Computed values

DFT-r2SCAN gives ScHf<sub>5</sub>S<sub>8</sub> [Cm] a shear modulus G of 53 GPa and a Young modulus of 135 GPa.
DFT-r2SCAN gives the (001) surface of RbAg7Al7MoF32 [P1] a specific surface energy of 0.36 J m-2.
r²SCAN+rVV10 predicts that Pb<sub>3</sub>Er<sub>8</sub>Bi<sub>5</sub>Te<sub>24</sub> [Cm] has a shear modulus G of 13 GPa and a Young modulus of 33 GPa.
DFT-r2SCAN gives the Mg<sub>9</sub>Co<sub>3</sub>Ga<sub>4</sub>O<sub>9</sub> (001) surface [P4/mmm] (remark: on the Ga side of (001), next to Ga) a dissociative chemisorption energy of H<sub>2</sub> with fragments on neighbouring sites at the r²SCAN level of -0.78 eV.
DFT-r2SCAN gives the Ba<sub>3</sub>Pd<sub>2</sub> (20-3) surface [C2/m] a specific surface energy of 0.33 J m-2.
DFT-r2SCAN predicts that Li2ScGe2 [I4/mmm] has a total magnetic moment per atom of 0.00 Bohr magnetons per atom.
a search for surface states (r²SCAN) gives Mg<sub>3</sub>Be<sub>8</sub>Al<sub>6</sub>Ge<sub>2</sub>N<sub>16</sub> [C2/m] a calculated intrusion of empty surface bands into the bulk gap of 0.04 eV, a calculated intrusion of filled surface bands into the bulk gap of 0.00 eV and a calculated energy range of the band gap covered by surface states of 0.04 eV.
DFT-HSE06 gives Ag<sub>10</sub>Si<sub>4</sub>O<sub>13</sub> [P-1] a calculated band gap of 1.63 eV.
r²SCAN+rVV10 gives HfS<sub>3</sub> [P2<sub>1</sub>/m] a D<sub>calc</sub> of 5.58 g/cm3, a decomposition energy (negative if stable) of -39 meV/atom and a cohesive energy of the solid of 5.37 eV per atom. In the lab, it shows a density of 5.7 g/cm³.
DFT-HSE06 predicts that KZnN$_2$H$_4$F [Cmcm] has an atomic volume of 13.6 A^3/atom.
r²SCAN+rVV10 gives Mg<sub>8</sub>Hg<sub>2</sub>AlMoTe<sub>12</sub> [P1] a total magnetic moment per atom of 0.00 Bohr magnetons per atom.
DFT-r2SCAN gives TbNi2Si2 [P4/nmm, no. 129] a formation enthalpy of -0.88 eV per atom.
DFT-PBEsol gives CsSc3O5 [Pmmm] a shear modulus G of 40 GPa and a Young modulus of 104 GPa.
DFT-r2SCAN gives MgGa2GeN4 [P-42m] a D<sub>calc</sub> of 5.27 g/cm3 and a decomposition energy (negative if stable) of 57 meV/atom.
DFT-r2SCAN predicts that the (0001) surface of Li2PtGa [P63/mmc] has a specific surface energy of 0.47 J m-2.
r²SCAN+rVV10 predicts that the Cs<sub>2</sub>Rb<sub>2</sub>PdTe<sub>2</sub>Cl<sub>2</sub> (221) surface [Cmmm] has a VBM depth below vacuum of 3.67 eV.
DFT-r2SCAN predicts that BiMgTaO<sub>6</sub> [P4<sub>2</sub>nm] has a formation enthalpy of -2.24 eV per atom.
DFT-r2SCAN gives Sr<sub>14</sub>Mg<sub>27</sub>Sb<sub>28</sub> [P3] an atomic volume of 30.8 A^3/atom.
a fit to the RPA's screening (on r²SCAN's bands) predicts that SeO<sub>2</sub> [Pbcm] has a range-separation parameter μ of 1.32 Å⁻¹.
DFT-r2SCAN predicts that Na<sub>3</sub>SbO<sub>4</sub> [P2/c] has an atomic volume of 12.1 A^3/atom. In the lab, it shows a volume of 12.21 Å³/atom (diffraction).
DFT-r2SCAN gives HfTaV<sub>2</sub>ReOs [Cm] a D<sub>calc</sub> of 14.61 g/cm3, a decomposition energy (negative if stable) of 92 meV/atom, a cohesive energy of the solid of 6.97 eV per atom and a Fermi-level density of states of 0.68 per eV per atom.
DFT-r2SCAN predicts that Mg<sub>4</sub>ScHf<sub>3</sub>N<sub>8</sub> [R-3m] has a formation enthalpy of -1.58 eV per atom.
DFT-r2SCAN predicts that the Y<sub>8</sub>RhSe<sub>7</sub> (130) surface [Cmmm] has a specific surface energy of 0.74 J m-2.
DFT-r2SCAN gives La<sub>4</sub>Pd<sub>3</sub>O<sub>8</sub> [I4/mmm] a formation enthalpy of -2.54 eV per atom.
r²SCAN+rVV10 gives Th4Si3Bi [R-3m] a shear modulus G of 48 GPa and a Young modulus of 122 GPa.
DFT-r2SCAN predicts that Zr<sub>3</sub>SiN [Cmcm] has an atomic volume of 16.6 A^3/atom.
RPBE gives the LiPt<sub>2</sub>Al (111) surface [P4/mmm] an adsorption energy of atomic oxygen at the GGA-RPBE level of 0.11 eV, an adsorption energy of CO calculated with the RPBE functional of -1.03 eV and a RPBE adsorption energy of O relative to that of CO of 1.14 eV.
DD-RSH-CAM with spin-orbit coupling predicts that GeSeS [P-1] has a calculated band gap of 3.06 eV.
DFT-HSE06 gives BaCaSi [P6<sub>3</sub>mc] a calculated minimum direct band gap of 0.71 eV and a calculated band gap including spin-orbit coupling of 0.58 eV.
r²SCAN+U predicts that MgAl<sub>8</sub>V<sub>3</sub>O<sub>16</sub> [P1] has a formation enthalpy of -3.08 eV per atom.
r²SCAN+rVV10 predicts that hcp Zn [P6<sub>3</sub>/mmc] has a {0001} Wulff area fraction of 36 %.
DFT-r2SCAN gives the Ca<sub>7</sub>MgZn<sub>8</sub>O<sub>16</sub> (01-2) surface [P1] a specific surface energy of 1.10 J m-2.